formula	space group	system	theory	result	measured
nisbite (nickel diantimonide)	-	-	r²SCAN	magnetic moment per atom 0.0 μ_B/atom	-
Ga₂(SO₄)F₄	I222	-	r²SCAN0	magnetic moment per atom 0.0 μ_B/atom	-
Cs₂Cr₃S₄	Cm	-	r²SCAN	E_f -1.1 eV per atom	-
C₆H₈S₃	C2	-	r²SCAN+D4	E_f 0.0 eV per atom	-
Li₄NCl	R-3m	-	HSE	E_f -0.9 eV per atom	-
vanadium diphosphide	C2/m	-	the RPA on formation and cohesion (on PBEsol's orbitals)	ΔE_f^RPA -0.64 eV per atom; atomisation energy per atom within the random phase approximation (RPA) 4.56 eV per atom	-
SnGe₉	I-4	-	r²SCAN	mass density 5.36 g cm⁻³; energy above the lowest-energy combination of other phases 17 meV/atom; cohesive energy 3.80 eV per atom	-
LiBi₂SbO₆	R3	-	r²SCAN+rVV10	mass density 8.24 g cm⁻³; energy above the lowest-energy combination of other phases 30 meV/atom; cohesive energy 4.27 eV per atom	-
Mn₃O₂(SO₄)₂	P-1	-	r²SCAN	mass density 3.62 g cm⁻³; cohesive energy 4.65 eV per atom	-
NiMn₂F₆	P-31m	-	GGA-PBE	E_f -2.1 eV per atom	-
CdI2-type magnesium chloride	-	-	vdW-DF3-opt2	V/N 22 Å^3/atom	volume = 22.68 Å³/atom (diffraction)
CsCl-type lanthanum monotelluride	-	-	r²SCAN+rVV10	maximum local moment m_max 0.39 μ_B; magnetization 0.14 T; magnitude of the spin polarisation of the Fermi-level density of states 1 %; energy by which FM order is favored over the best competing order 5 meV per magnetic atom	-
Y₂Fe₂Co₉Ni₆	R-3m	-	r²SCAN	energy above the lowest-energy combination of other phases 32 meV/atom; total DOS at the Fermi energy 0.78 per eV per atom	-
Cr₂Ir₃	P-3m1	-	r²SCAN	E_f -0.2 eV per atom	-
NaCrO₄	Cmcm	-	HSE	theoretical E_gap 2.0 eV	-
sodium hexafluorotitanate	Fddd	-	HSE	theoretical E_gap 6.9 eV	-
tungsten tetraboride	P6₃/mmc	spin polarization neglected	r²SCAN	E_f -0.2 eV per atom	-
CaBe(OH)₄	I4₁/a	-	r²SCAN+rVV10	magnetic moment per atom 0.0 μ_B/atom	-
Li₂MnF₅	C2/c	-	GGA-PBE	shear modulus 20 GPa; Young's modulus E 52 GPa	-
KU₂O₆	P4₂/mmc	-	r²SCAN+U	V/N 17 Å^3/atom	-
KIn₃Sn	P4/nmm	-	r²SCAN	E_f -0.2 eV per atom	-
B1 sodium chloride	-	-	a fit to the RPA's screening (on r²SCAN's bands)	inverse screening radius 1.26 Å⁻¹	-
MgPtSn	F-43m	-	r²SCAN	V/N 21 Å^3/atom	-
europium orthosilicate	C2/m	-	GGA-PBEsol	Hubbard-I f-to-conduction-band excitation energy 2.2 eV	-
Li₅Co₂F₁₂	P312	-	r²SCAN+U	mass density 3.50 g cm⁻³; energy above the lowest-energy combination of other phases 23 meV/atom	-
FeRuSbO6	P42nm	-	r²SCAN+U	maximum local moment m_max 4.00 μ_B; magnetization 0.00 T; energy by which FM order is favored over the best competing order -60 meV per magnetic atom	-
CsZnGaTe3	C2221	-	HSE	theoretical E_gap 2.1 eV	-
K₂P₂S₆	Immm	gap: HSE06, wavelength: 589, thickness: 500	r²SCAN+rVV10 with independent particles and HSE06's gap, at long wavelengths	index of refraction n(λ → ∞) at the independent-particle level 2.11; IPA birefringence Δn(0) in the static limit 0.208	-
Pb₂ZnF₆	Cm	-	HSE	V/N 15 Å^3/atom	-
Ba3MoO6	I4/m	-	r²SCAN	E_f -2.8 eV per atom	-
ThScSb	I4/mmm	-	r²SCAN	mass density 8.03 g cm⁻³; energy above the lowest-energy combination of other phases -5 meV/atom; cohesive energy 4.99 eV per atom; total DOS at the Fermi energy 0.79 per eV per atom	-
PbEuSe2	P4/mmm	-	r²SCAN	magnetic moment per atom 0.0 μ_B/atom	-